Within HSE06, monoclinic C12H14O2S (space group P21) is found to have a computed least direct gap of 3.65 eV and a computed band gap with spin-orbit coupling of 3.54 eV.

tetragonal ordered KIn0.5Ga0.5O2 (space group I-4) was studied in HSE06, where its computed least direct gap equals 3.83 eV and its computed band gap with spin-orbit coupling equals 3.83 eV.

monoclinic K2AmF7 (space group C2/c) was studied in r2SCAN, where its computed least direct gap equals 1.18 eV and its computed band gap with spin-orbit coupling equals 1.11 eV.

tetragonal Zr3Au4Sn4 (space group I-42m) was studied in r2SCAN, where its computed least direct gap equals 1.03 eV and its computed band gap with spin-orbit coupling equals 0.48 eV.

monoclinic ordered K0.5Na1.5AuAs (space group Pm) was studied in HSE06, where its computed least direct gap equals 1.14 eV, its computed band gap with spin-orbit coupling equals 0.85 eV and its computed least direct gap with spin-orbit coupling equals 1.05 eV.

Within HSE06, triclinic InCSO3F3 (space group P-1) is found to have a computed least direct gap of 5.04 eV and a computed band gap with spin-orbit coupling of 4.85 eV.

Within GW (G0W0@r²SCAN), α-bismuth iron oxide is found to have a computed least direct gap of 2.92 eV, a quasiparticle weight at valence top of 0.72 and a quasiparticle weight at conduction bottom of 0.64.

Experimentally, Ca3GeO (Imma) has a band gap of 0.8 eV (powder, diffuse reflectance) and an optical gap of 0.8 eV (from a Tauc plot for a direct gap, at room temperature, by diffuse reflectance, on a pressed powder). Within HSE06, orthorhombic inverse perovskite Ca3GeO (space group Pnma) is found to have a computed least direct gap of 0.68 eV and a computed band gap with spin-orbit coupling of 0.63 eV.